| Crystal | Symmetry | System | experiment | Method | Remark | Theoretical band gap [eV] |
|---|---|---|---|---|---|---|
| ordered Zr₀.₅Ti₀.₅FeIrGa | P4̄m2, no. 115 | - | - | revTPSS | doubtful: the gap is so narrow that the bands may be crossed or inverted | 0.02 |
| ordered MgS₀.₅Te₀.₅ | Cm, no. 8 | - | - | HSEsol | - | 2.20 |
| Ga₅In₂P₅Sb₂ | R3m, no. 160 | - | - | AK13 | - | 0.30 |
| Mg3Pt4Al | I4/mmm | - | - | HSE06 | - | 0.00 |
| Mg3RuPd2Pb3 | P-62m | on the lattice of Mg3RuPd2Sn3 | - | HSE12s | - | 0.00 |
| VTiHf₂O₈ | Pmm2, no. 25 | - | - | PBEsol | - | 0.00 |
| HgK₄P₂ | R3̄m, no. 166 | -0.5% isotropic strain within the (112̄0) plane | - | HSE06@PBE | - | 1.61 |
| ZrNa₂SeO₆ | R3̄, no. 148 | +1% isotropic strain within the (0001) plane | - | MS1 | - | 2.07 |
| HfZrTiPtS8 | P2/m | - | - | rev-vdW-DF2 | - | 0.21 |
| Si₃Ge₆C | R3m, no. 160 | +2% axial strain along [0001] at fixed cross-section | - | GFN1-xTB (tight binding) | - | 0.00 |
| Ga₄N₂PAs | P3m1, no. 156 | - | - | HSE06 | - | 0.00 |
| SnHfO₄ | Pm, no. 6 | - | - | TASK | doubtful: the cells may differ in a second way, such as a distortion that only some of them made, so their differences needn't come from the stated change | 3.51 |
| calcium orthostannate (Ca₂SnO₄) | Fddd, no. 70 | in the unit cell of Sr₂SnO₄ | unstrained Ca2SnO4 (Pbam): band gap 5.05 eV | PBEsol | - | 2.23 |
| BiAg₆PO₈ | R3, no. 146 | - | - | HSE06 | doubtful | 0.37 |
| Ca2PbCl6 | P-31m | - | - | DD-r2SCANH | - | 6.44 |
| PbGe₄SiN₈ | I4̄, no. 82 | +1.6% axial strain along [001] at fixed cross-section | - | HSE06 | - | 2.52 |
| BaCd3O4 | Cmmm | - | - | HSE06 | - | 0.91 |
| CaRbCO₃F | P6̄m2, no. 187 | - | - | PBEsol | - | 4.39 |
| ordered RhPdSb₀.₅As₀.₅ | P4mm, no. 99 | uniaxially strained by -2% along [110] | - | r2SCAN+SOC | - | 0.00 |
| MnLiKCl₆ | P312, no. 149 | - | - | SCAN+rVV10 | - | 1.84 |
| AlMo₄GeC₂ | P6̄m2, no. 187 | in the unit cell of Nb₄AlGeC₂ | - | HSE06 | - | 0.00 |
| C₄₀H₄₂ | P1̄, no. 2 | under 1 GPa | C40H42 (P-1): optical gap 2.47 eV (film, optical absorption onset) | DD-RSH-CAM | - | 2.85 |
| ordered KO₄I₀.₅Br₀.₅ | I4̄m2, no. 119 | - | - | HSE06 | - | 4.62 |
| Ir₅WTi₃Ta₃ | Cmm2, no. 35 | - | - | LDA | - | 0.00 |